DFT results

## W₂TiC₃ (space group #8)
r2SCAN+SOC results
density of states within about 0.2 eV of the Fermi level: 0.485 states/eV per atom

## tetradymite (Bi2Te2S) (space group R-3m)
rev-vdW-DF2 results
remark: without LO-TO splitting
top optical phonon: 190 cm-1

## GaBAsSb (space group Pmm2)
PBEsol results
transverse speed of sound in a polycrystal: 2.998 km/s
elastic Debye temperature: 363.3 K

## SrYScTe4 (space group P2/m), +0.8% biaxial strain in the (001) plane
DD-RSH-CAM results
theoretical band gap: 1.56 eV

## CaAl2S4 (space group R-3m), +4.5% shear strain between [1-100] and [0001]
HSE06+D3 results
remark: without LO-TO splitting
top optical phonon: 602 cm-1

## In₃Al₄Sb₇ (space group #160)
vdW-DF-C09 results
remark: doubtful: it includes the strain energy of another functional's geometry
energy of formation: -0.09 eV/atom

## Ga₃N₂As (space group #156)
r2SCAN-L results
volume: 14.9 Å³/atom

## MgAu₂ZnGa (space group #156)
BEEF-vdW results
energy of formation: -0.29 eV/atom

## RuRhPt4Al6 (space group I4/mmm)
BEEF-vdW results
volume: 14.5 Å³/atom

## NaGaS₂ (space group #140)
HSE06 results
energy of formation: -1.01 eV/atom

## NbWB (space group #63)
HSE06 results
theoretical band gap: 0.00 eV

## IrPS (space group #198)
HSE03 results
volume: 15.0 Å³/atom

## Ru7Pt (space group Fmm2)
MACE-MPA-0 (machine-learned potential) results
energy of formation: 0.02 eV/atom

## RbMg₂BO₃Br₂ (space group #155)
PBEsol results
lowest optical phonon at the zone centre (negative if imaginary): 34.21 cm⁻¹
mean electronic relative permittivity: 2.421
long-wavelength refractive index (mean over directions): 1.556
birefringence (extraordinary less ordinary index): 0.002

## α-cristobalite SiO₂
PBEsol results
lattice constant a: 5.047 Å
lattice constant c: 7.037 Å
density: 2.227 g/cm³
mean distance to the nearest neighbour: 1.620 Å
mean distance from Si to its 4 nearest neighbours: 1.620 Å
expt.: a = 4.971, c = 6.928 Å (296 K, diffraction), density = 2.26 g/cm³ (cristobalite, X-ray density, phase in fly ash sintered at 1200 C, X-ray diffraction)

## Ba₂SrCl₆ (space group #189)
PBEsol results
hole mass (harmonic mean over directions): 1.136 m_e
shear modulus (Hill average): 17.86 GPa
Young's modulus (Hill average): 46.67 GPa
elastic constant C11: 65.38 GPa
elastic constant C12: 33.32 GPa